DFT results

Compound	Symmetry	Case	Functional	Remark	Result	measured
Ta4VWMn2	P4/mmm	biaxially strained by +3% in the (001) plane	r2SCAN meta-GGA	-	atomic volume 15.8 Å³ per atom	-
TaMo7	Immm	-	HSE06 hybrid DFT	-	atomic volume 15.7 Å³ per atom	-
Fe6CoRh	P-4m2	-	optPBE-vdW	doubtful: it includes the strain energy of another functional's geometry	formation enthalpy 0.04 eV per atom	-
SnGe2O6	P-31m	-	TPSS	-	atomic volume 10.5 Å³ per atom	-
Nb3Al2Mo3	Immm	-	GGA-PBEsol	-	bulk elastic modulus 196 GPa	-
InGa2AlP4	I-4	-	DFT-LDA	doubtful: it includes the strain energy of another functional's geometry	formation enthalpy -0.39 eV per atom	-
BaCuSb	P63/mmc	+1% biaxial strain in the (10-10) plane	CHGNet 0.3.0+D3(BJ) (machine-learned potential)	-	atomic volume 28.2 Å³ per atom	-
BaPbSn2O6	Pmm2	biaxially strained by -4.5% in the (010) plane	r2SCAN meta-GGA	-	a-axis length 3.935 Å; b-axis length 8.496 Å; unit cell dimension c 3.934 Å; ρ_calc 8.559 g/cm³; average distance from each atom to its closest neighbor 2.134 Å; minimum first-shell distance around Pb 2.545 Å	-
CrCoPt6	P4mm	biaxially strained by +2% in the (001) plane	GGA-PBEsol	-	DOS within ~0.4 eV of E_F 1.326 states/eV per atom; largest on-site spin moment 2.649 μB; total energy per atom referenced to zero strain 11.77 meV per atom; average in-plane stress (tensile positive) 6.207 GPa	-
CoNi5Si3	Amm2	-	GGA-PBEsol	-	atomic volume 10.6 Å³ per atom	-
AlB2-type CrB2	P6/mmm	biaxially strained by -1.5% in the (0001) plane	PET-OMat-S (machine-learned potential)	without LO-TO splitting	maximum zone-center phonon frequency (no LO-TO splitting) 959 cm^-1	-
Fe4Pt4Ni	I4/mmm	-	EAM (force field)	-	atomic volume 12.5 Å³ per atom	-
IrRh4	I4/m	-	GGA-PBEsol	-	atomic volume 13.6 Å³ per atom	-
Fe2Co2Sn	R-3m	-	r2SCAN meta-GGA	-	lowest ω_opt(Γ) (< 0 if imaginary) 172.3 cm^-1	-
C12H16Cl2AgN4O2	P-1	-	r²SCAN+D3(BJ)	doubtful: a missing or small moment may come from starting with too little spin, or none	formation enthalpy -0.21 eV per atom	-
hexagonal FeGe	P6/mmm	-	MS2	-	magnetic moment 0.69 μ_B/atom	FeGe (B20, P213): saturation moment per atom = 0.5 μB (bulk, field-saturated helimagnet)
CaMgPb2P4	Ama2	-	GGA-PBEsol	-	atomic volume 28.6 Å³ per atom	-
KTaO3	Pm-3m	+2% biaxial strain in the (110) plane	LMBJ	-	conduction-band effective mass 0.57 m_e	KTaO3 (Pm-3m): electron mass = 0.5 m_e (density-of-states, degenerate n-type, Schottky barrier tunnelling)
Li2Si3O7	Pbcm	-	PET-OMat-S (machine-learned potential)	-	atomic volume 12.3 Å³ per atom	volume = 11.95 Å³/atom (298 K, diffraction)
NbMnSb	P4/nmm	-	r2SCAN meta-GGA	-	DOS within ~0.2 eV of E_F 0.718 states/eV per atom	-
La2Ni17	R-3m	-	DFT-LDA	-	magnetic moment 0.32 μ_B/atom	-
Sr3Bi2Se6	R-3m	-	HSE06+D3(BJ)	-	theoretical smallest valence-to-conduction band gap at the same k-point 1.266 eV	-
CuAlSTe	P1	-	GGA-PBEsol	doubtful: it relaxed to a cell whose proportions differ from the given one's by over 8%	atomic volume 22.3 Å³ per atom	-
Sb2Ir2O7	Fd-3m	-	GGA-PBEsol	-	reflectance (589 nm) 20.09 %; n(589 nm) 2.002; optical constant k at λ = 589 nm 1.005; n(193 nm) 1.848; optical constant k at λ = 193 nm 1.915	-